orthorhombic SnCd₂Pd₃Gd₃ (space group Amm2, orthorhombic)
functional: HSE06
volume per atom: 22.3 Å³/atom

rhombohedral Os₂Ba₆N₆O (space group R-3, rhombohedral)
functional: r²SCAN+D3(BJ)
volume per atom: 21.5 Å³/atom

orthorhombic CdMgRbCsSb₂ (space group Pmm2, orthorhombic)
functional: LDA
volume per atom: 33.2 Å³/atom

triclinic CaAsP₂ (space group P-1, triclinic)
functional: PET-OMAD-S (machine-learned potential)
volume per atom: 20.8 Å³/atom

orthorhombic BST50 (BaSrTi₂O₆) (space group Imm2, orthorhombic)
functional: rigid-ion Morse (force field)
remark: doubtful
volume per atom: 12.5 Å³/atom

trigonal Bi₂PbO₆ (space group P-31m, trigonal)
functional: HSE06
volume per atom: 16.1 Å³/atom

cubic Sr₄Ba₄SiGe₃ (space group P-43m, cubic)
functional: PBEsol
volume per atom: 39.0 Å³/atom

Pb4TeSe3 (space group C2/m)
functional: GFN1-xTB (tight binding)
volume per atom: 27.0 Å³/atom

zircon-type gadolinium vanadate
functional: SevenNet-l3i5 (machine-learned potential)
volume per atom: 14.3 Å³/atom
observed: volume 13.63 Å³/atom (diffraction)

triclinic Cd₂Zn₃S₄Se (space group P1, triclinic)
functional: Stillinger-Weber (force field)
volume per atom: 22.4 Å³/atom

cubic RhPSe (space group P2₁3, cubic)
functional: r²SCAN
volume per atom: 16.5 Å³/atom

monoclinic Pd₄PtRh (space group C2/m, monoclinic)
functional: PET-MAD-S 1.6 (machine-learned potential)
volume per atom: 14.9 Å³/atom

antifluorite lithium sulfide (space group Fm-3m, cubic)
functional: SevenNet-0 (machine-learned potential)
volume per atom: 15.6 Å³/atom
observed: volume 15.62 Å³/atom (diffraction)

hexagonal Ag₃Te (space group P6₃/mmc, hexagonal)
functional: PBEsol
volume per atom: 19.5 Å³/atom

cubic Cr₅MgSe₈ (space group F-43m, cubic)
functional: r²SCAN
volume per atom: 21.6 Å³/atom

monoclinic Si₂GeSn (space group P2/m, monoclinic)
functional: PET-MAD-S 1.6 (machine-learned potential)
volume per atom: 24.2 Å³/atom

monoclinic Ga₆Cd₃ZnLi₂Ba₃ (space group C2, monoclinic)
functional: PET-OMAD-S (machine-learned potential)
volume per atom: 23.3 Å³/atom

SbAsTe3 (space group Pnma)
functional: HSE06+D3
volume per atom: 31.0 Å³/atom

tetragonal Sn₃CdSe₄ (space group P4/mmm, tetragonal)
functional: PET-MAD-S 1.6 (machine-learned potential)
volume per atom: 26.3 Å³/atom

1T-HfSe2 (space group P-3m1)
functional: LDA
volume per atom: 22.9 Å³/atom

hexagonal CuPd₃ (space group P6₃/mmc, hexagonal)
functional: LDA
volume per atom: 13.4 Å³/atom

trigonal Ru₇TiTa₄ (space group P3m1, trigonal)
functional: PBEsol
volume per atom: 15.4 Å³/atom

monoclinic MgCaSr₁₀Ba₁₂ (space group C2/m, monoclinic)
functional: PBEsol
remark: doubtful: it relaxed to a cell whose proportions differ from the given one's by over 8%
volume per atom: 53.2 Å³/atom

tetragonal Zn₂CuY₃ (space group P4/mmm, tetragonal)
functional: PET-OMAD-S (machine-learned potential)
volume per atom: 21.3 Å³/atom

orthorhombic Ir₂HfSc (space group Cmmm, orthorhombic)
functional: r²SCAN
volume per atom: 17.1 Å³/atom

triclinic In₂Ag₁₃ (space group P-1, triclinic)
functional: r²SCAN
volume per atom: 17.9 Å³/atom

tetragonal Ir₂Mg₂Sr (space group I4/mmm, tetragonal)
functional: r²SCAN
volume per atom: 21.1 Å³/atom

Fe5Co6Si (space group Immm)
functional: PBEsol
volume per atom: 10.9 Å³/atom

monoclinic Hg₃ZnCu₂B₂Se₈ (space group C2, monoclinic)
functional: r²SCAN
volume per atom: 21.7 Å³/atom

orthorhombic Bi₂Ru (space group Pnnm, orthorhombic)
functional: PET-MAD-S 1.6 (machine-learned potential)
volume per atom: 24.0 Å³/atom

monoclinic Cd₃Mg₂STe₄ (space group Cm, monoclinic)
functional: HSE06
volume per atom: 32.2 Å³/atom

triclinic SnHgAgLiS₃Te (space group P1, triclinic)
functional: PBEsol
volume per atom: 25.0 Å³/atom